Calculated properties

N12 gives Ti2VSi2Ge (space group Cmmm) a N(E) within ~0.2 eV of EF of 0.648 states/eV per atom.
HSE06 hybrid DFT gives Ca4AsSbO (space group #107) (+1.6% biaxial strain in the (100) plane) a calculated minimum direct energy gap of 1.954 eV, a total energy per atom referenced to zero strain of 4.269 meV per atom and an average in-plane stress (tensile positive) of 1.697 GPa.
r2SCAN meta-GGA gives LiZn2GaAl (space group #22) a calculated band-gap energy of 0.00 eV.
r2SCAN+D3(BJ) gives Y4Ge2BrCl3 (space group #8) a maximum zone-centre vibrational frequency of the computational cell of 242.7 cm^-1 and an enthalpy of mixing ΔH_mix from the P-3m1 end members Y2GeCl2 and Y2GeBr2 of 1.361 meV per atom.
r2SCAN meta-GGA gives YInF4 (space group #15) a maximum zone-centre vibrational frequency of the computational cell of 527.8 cm^-1.
optB86b-vdW gives LiPd2Sn (space group #225) a N(E) within ~0.2 eV of EF of 0.402 states/eV per atom and an avg. Fermi velocity vF of 8.621 10⁵ m/s.
SG4 predicts that TiTaW6 (space group #38) has a calculated band-gap energy of 0.00 eV.
HSE06 hybrid DFT predicts that ScCo2Sn (space group Fm-3m) (+3% biaxial strain in the (001) plane) has a net spin moment of 0.79 Bohr magnetons per atom. As measured, unstrained ScCo2Sn (Fm-3m) has a saturation moment per atom of 0.255 μB (at 4.2 or 5 K).
DFT-LDA predicts that CuNb2Sb3 (space group #115) (remark: without LO-TO splitting) has a highest-frequency Γ mode without LO–TO splitting of 236 cm^-1.
GGA-PBEsol gives ordered Sn0.2Si0.8C (space group #160) an elastic constant C13 of 63.92 GPa, an elastic constant C33 of 487.6 GPa, an elastic constant C44 of 127.7 GPa, a VRH Poisson's ratio of 0.195, a HV (empirical estimate) of 22.83 GPa and a longitudinal acoustic velocity (polycrystalline average) of 9.702 km/s.
r2SCAN meta-GGA gives SrAgIn (space group #12) a N(E) within ~0.2 eV of EF of 0.511 states/eV per atom, an orientationally averaged unscreened plasma frequency of 3.664 eV and a mean ρ0 × λ over crystal directions of 21.40 10⁻¹⁶ Ω m².
GGA-PBEsol gives TaRhCo4 (space group #216) an elastic constant C44 of 103.8 GPa, a largest single-site spin moment (m_max) of 1.352 μ_B, a VRH Poisson's ratio of 0.319, a longitudinal acoustic velocity (polycrystalline average) of 5.634 km/s, a vt (polycrystal) of 2.903 km/s and an elastic Debye temperature θD of 423.8 K.
rigid-ion Morse (force field) gives ordered Mg0.75Zn0.25O (space group #44) a volume per atom of 11.2 Å³/atom.
HSE06 hybrid DFT predicts that Ti2CSi (space group #194) (+1% biaxial strain in the (0001) plane) has a N(E) within ~0.2 eV of EF of 0.283 states/eV per atom, a total energy per atom referenced to zero strain of 3.022 meV per atom and an average in-plane stress (tensile positive) of 3.664 GPa.
PBEsol+D3(BJ) predicts that CaSe2 (space group #12) (remark: doubtful: the gap is so narrow that the bands may be crossed or inverted) has a calculated band-gap energy of 0.05 eV.
r2SCAN meta-GGA predicts that CsCl-type RhIn (space group #221) (-1% biaxial strain in the (001) plane) has a ρ_calc of 10.96 g/cm3, an average nearest-neighbor distance ⟨dNN⟩ of 2.778 Å, a shortest Rh–X distance (X in the first shell) of 2.778 Å, a maximum first-shell bond length around rhodium of 2.778 Å and an out-of-plane strain ε⊥ for the (001) orientation of 2.304 %.
HSE06 hybrid DFT predicts that V2S3Te (space group P3m1) (on the lattice of Ge2S3Te) has a net spin moment of 0.42 Bohr magnetons per atom.
r2SCAN meta-GGA predicts that TiVS3Se (space group Cm) has a calculated band-gap energy of 0.00 eV.
BEEF-vdW gives PtGa2S4 (space group #12) (remark: doubtful: a missing or small moment may come from starting with too little spin, or none) a ΔEf of -0.47 eV/atom.
HSE06 hybrid DFT gives Ni6AgSb (space group #187) (on the lattice of Ni6InSb) a N(E) within ~0.2 eV of EF of 0.199 states/eV per atom, a degree of spin polarisation around EF of -4.38 % and a largest single-site spin moment (m_max) of 0.820 μ_B.
DFT-LDA predicts that Cu2ZnGeTe4 (space group I-4) has a lowest zone-center optical phonon frequency (negative if imaginary) of 55.41 cm^-1.
PBEsol+DMFT gives MnCo2Ge (space group #225) (at 2.5 GPa) a calculated band-gap energy of 0.00 eV. Experimentally, MnCo2Ge (L21 Heusler, Fm-3m) at ambient pressure has a band gap of 0 eV (metallic, no gap).
QSGW predicts that Sr2CaO3 (space group #164) has a calculated band-gap energy of 6.70 eV.
r2SCAN meta-GGA gives BeZn5S4Te2 (space group #156) a lowest zone-center optical phonon frequency (negative if imaginary) of 36.18 cm^-1, a directionally averaged lattice thermal conductivity κL at 300 K of 14.68 W m-1 K-1, a phonon thermal conductivity κph in the plane normal to c at 300 K of 17.27 W m-1 K-1 and an isotopically pure lattice thermal conductivity κ_pure at 300 K, averaged over x, y and z of 15.46 W m-1 K-1.